Computed values

Formula	Symmetry	Case	experiment	Theory	Remark	Result
BaCaSbF	P4/nmm, No. 129	with the lattice vectors of BaCaAsF	-	HSE06 hybrid DFT	-	min. optical phonon freq. at Γ (imag. as negative) 62.51 cm⁻¹
cadmoselite (CdSe)	-	-	volume = 28.05 Å³/atom (diffraction)	PET-OMat-S (machine-learned potential)	-	mean atomic volume 29.9 Å^3/atom
ScAuSe2	P-3m1	-	-	MACE-MPA-0+D3(BJ) (machine-learned potential)	-	mean atomic volume 21.2 Å^3/atom
CO$_2$	C222$_1$, No. 20	-	-	HSE06 hybrid DFT	-	theoretical minimum direct band gap 9.290 eV
Ba4BiTe2I	I4/mmm	-	-	HSE06 hybrid DFT	-	theoretical minimum direct band gap 1.155 eV
Cu2InScO4	C2/m	-	-	DFT-LDA	doubtful: it includes the strain energy of another functional's geometry	ΔH$_f$ -1.96 eV/atom
K2InGaS4	I-4	-	-	r2SCAN meta-GGA	-	mean atomic volume 27.1 Å^3/atom
cubic antiperovskite Sr$_3$GeO	-	-	Sr3GeO (Pnma): volume = 25.73 Å³/atom (diffraction)	r2SCAN+rVV10	-	mean atomic volume 25.3 Å^3/atom